Calculated properties

Experimentally, ZrB2 (P6/mmm) has a volume of 10.18 Å³/atom (diffraction). When AlB2-type zirconium diboride (P6/mmm, no. 191) (no spin) is calculated with r2SCAN, the cell volume per atom is 10.3 A^3/atom.
When Li5Ti3O8 (C2) is calculated with r2SCAN, the cell volume per atom is 8.9 A^3/atom.
We ran r2SCAN on MgSr (Pm-3m, no. 221) (no spin) and found that its cell volume per atom is 37.0 A^3/atom.
We ran r2SCAN on La6CoSn2 (Fm-3m) and found that its cell volume per atom is 30.9 A^3/atom.
We ran r2SCANh on Hg2ZnTe3 (Cc) and found that its cell volume per atom is 32.7 A^3/atom.
When Cd28Zn7O32(CO3) (R3) (no spin) is calculated with r2SCAN, the cell volume per atom is 15.4 A^3/atom.
When Mo3S4 (R-3) is measured, the volume is 18.99 Å³/atom (diffraction). We ran r2SCAN on Chevrel-phase Mo<sub>3</sub>S<sub>4</sub> and found that its cell volume per atom is 19.3 A^3/atom.
We ran r2SCAN on Al<sub>24</sub>Zr<sub>6</sub>C<sub>24</sub>O (P31m, no. 157) (no spin) and found that its cell volume per atom is 11.8 A^3/atom.
We ran r2SCAN+rVV10 on V<sub>4</sub>Mn<sub>3</sub>GdO<sub>12</sub> (Im-3, no. 204) and found that its cell volume per atom is 10.1 A^3/atom.
We ran r2SCAN on ZnCu<sub>3</sub>Li<sub>2</sub> (R-3m, no. 166) and found that its cell volume per atom is 13.8 A^3/atom.
We ran r2SCAN on Ti2WB2 (P4/mbm) (no spin) and found that its cell volume per atom is 11.5 A^3/atom.
In the lab, Ag2KAsO4 (I-42m) shows a volume of 15.42 Å³/atom (293 K, diffraction). We ran r2SCAN+rVV10 on Ag<sub>2</sub>KAsO<sub>4</sub> (I-42m, no. 121) and found that its cell volume per atom is 14.9 A^3/atom.